In experiments on CdIn2Te4 (I-4), the band gap is 1.15 eV (293 K, indirect, unpolarized, optical absorption). an optimally tuned hybrid with spin-orbit coupling predicts that defect chalcopyrite CdIn$_{2}$Te$_{4}$ (on the r2SCAN+rVV10 structure) has a calculated band gap of 1.59 eV.
Experiment gives AgIO3 (Pca21) a volume of 15.94 Å³/atom (diffraction). HSE gives AgIO$_{3}$ in Pca2$_{1}$ a volume of 16.3 Å³/atom.
RPBE gives Ruddlesden-Popper O$_{4}$Sr$_{2}$Ti (remark: the highest polar mode's) a TO phonon at Γ of 493 cm⁻¹.
As measured, NU (Fm-3m) has a formation enthalpy of -290.8 kJ/mol (298.15 K, National Bureau of Standards selected thermochemical value). MS2 predicts that rock-salt NU has a formation energy of -1.20 eV/atom.
Experimentally, CRe2 (P63/mmc) has a = 2.842, c = 9.858 Å (powder XRD). B3LYP gives CRe$_{2}$ in P6$_{3}$/mmc a lattice constant a of 2.872 Å and a lattice constant c of 9.873 Å.
As measured, AgAlTe2 (I-42d) has a = 6.309, c = 11.85 Å (chalcopyrite, 298 K). GGA-PBE predicts that chalcopyrite AgAlTe$_{2}$ has a lattice constant c of 12.233 Å.
In the lab, Ga4S7Sn (Pc) shows a band gap of 3.1 eV (monoclinic). DD-RSH-CAM with spin-orbit coupling predicts that Ga$_{4}$S$_{7}$Sn in Pc (on the r2SCAN structure) has a calculated band gap of 3.77 eV.
In the lab, Nb3Pb (Pm-3n) shows a volume of 18.96 Å³/atom (diffraction). HSEsol predicts that A15 Nb$_{3}$Pb has a volume of 18.5 Å³/atom.
In experiments on CrH (P63/mmc), the bulk modulus is 248 GPa (298 K, DAC XRD compression). B3LYP gives hexagonal CrH in P63/mmc a bulk modulus of 85 GPa.
In the lab, AlO3Sc (Pnma) shows a = 5.232, b = 7.205, c = 4.937 Å (283 K, diffraction, on the paper's own axes). rVV10 predicts that AlO$_{3}$Sc perovskite in Pnma has a lattice constant a of 5.276 Å, a lattice constant b of 7.313 Å and a lattice constant c of 4.984 Å.
Experiment gives Ba3NiO9Sb2 (P63mc) a volume of 14.15 Å³/atom (diffraction). r2SCAN+U gives 6H-B phase of Ba$_{3}$NiO$_{9}$Sb$_{2}$ a volume of 13.9 Å³/atom.
When CaMoO4 (I41/a) is measured, the volume is 12.99 Å³/atom (298 K, diffraction). PBE0 gives scheelite-type CaMoO4 in I41/a a volume of 13.1 Å³/atom.
diffusion Monte Carlo predicts that CaC2-type BaC$_{2}$ (on the r2SCAN structure) has a cohesive energy of 5.85 eV per atom.
revPBE gives ClO$_{3}$PbV in Pnma (remark: it relaxed far from the starting structure) a formation energy of -1.80 eV/atom.
As measured, Cu6Sn5 (C2/c) has a = 11.022, b = 7.282, c = 9.827 Å (on the paper's own axes). HSE predicts that Cu6Sn5 in C2/c has a lattice constant a of 11.070 Å, a lattice constant b of 7.302 Å, a lattice constant c of 9.897 Å and a cell angle β of 98.85 degrees.
GGA-PBEsol gives Eu$_{3}$S$_{4}$ in I$\bar{4}$3d a spin moment of Eu of 6.40 μB.